First-principles data

HSE06 hybrid DFT predicts that TaZrCN (space group P63mc) has a theoretical electronic band gap of 0.00 eV.
SG4 gives cubic VMnAl2 (space group F-43m) a theoretical electronic band gap of 0.30 eV.
r2SCAN meta-GGA gives orthorhombic Mg2GeSi (space group Amm2) a theoretical electronic band gap of 0.00 eV.
HSE06 hybrid DFT predicts that monoclinic YHOSe (space group P2_1/m) (-3% biaxial strain parallel to (001)) has a theoretical electronic band gap of 2.85 eV.
HISS predicts that orthorhombic MgVO3 (space group Cmcm) (-3% strain along the [001] axis, no transverse cell relaxation) has a theoretical electronic band gap of 5.56 eV.
When In0.5Al0.5P (zincblende random alloy, F-43m) is measured, the smallest direct gap is 2.6 eV (film, low-temperature optical absorption). HISS+SOC predicts that tetragonal InAlP2 (space group I-42d) has a theoretical electronic band gap of 2.59 eV.
Experiment gives unstrained Mo3Ru (phase not stated) a band gap of 0 eV (a metal, no gap). HSE06 hybrid DFT gives tetragonal Mo3Ru (space group P4/mmm) (cell parameters taken from Ta3Ru) a theoretical electronic band gap of 0.00 eV.
HSE06 hybrid DFT predicts that monoclinic CaZrHf2O7 (space group C2) has a theoretical electronic band gap of 6.15 eV.
DD-RSH-CAM gives Mg3Cd3Se5Te (space group P3m1) a theoretical electronic band gap of 1.89 eV.
Measurements on Ta2AlC (P63/mmc) find a band gap of 0 eV (211 MAX phase, a metal, no gap). r2SCAN+SOC predicts that Ta2AlC MAX phase has a theoretical electronic band gap of 0.00 eV.
DFT-LDA predicts that monoclinic In4Al2AsPSb4 (space group C2) (pressurized to 1 GPa) has a theoretical electronic band gap of 0.00 eV.
HSE06 hybrid DFT predicts that monoclinic AgHg2InSe3S (space group Cm) has a theoretical electronic band gap of 0.53 eV.
HSE12 predicts that monoclinic CdBr3 (space group C2) has a theoretical electronic band gap of 3.97 eV.
optB88-vdW predicts that TaMoAu2 (space group Cmmm) has a theoretical electronic band gap of 0.00 eV.
DFT-LDA gives TlYTe2 (space group R3m) (on the lattice of TlBiTe2) a theoretical electronic band gap of 0.32 eV.
HSE06 hybrid DFT gives monoclinic Au3CuAg2 (space group C2/m) (+3% axial strain in the [010] direction) a theoretical electronic band gap of 0.00 eV.
HSE12s+SOC predicts that tetragonal WMoGa (space group I4mm) has a theoretical electronic band gap of 0.00 eV.
HSE06+D3(BJ) predicts that trigonal Sn3S5Te (space group P31m) has a theoretical electronic band gap of 1.64 eV.
HSE06 hybrid DFT gives orthorhombic ZrTiAu (space group Imma) (cell parameters taken from ZrTiIr) a theoretical electronic band gap of 0.00 eV.
HSE06 hybrid DFT predicts that hexagonal Sr2Zn2Sb2O (space group P6_3/mmc) has a theoretical electronic band gap of 1.15 eV.
HSE06 hybrid DFT predicts that trigonal MgCdSSe (space group P3m1) (pressurized to 3 GPa) has a theoretical electronic band gap of 2.33 eV.
r2SCAN meta-GGA gives triclinic Na2InAlSe3S (space group P1) a theoretical electronic band gap of 2.69 eV.
HISS gives monoclinic HfSn2Se6 (space group C2/m) a theoretical electronic band gap of 1.03 eV.
HSE06 hybrid DFT gives KCuInGaTe4 (space group I-4) (remark: doubtful: it relaxed to a cell whose proportions differ from the given one's by over 8%) a theoretical electronic band gap of 1.00 eV.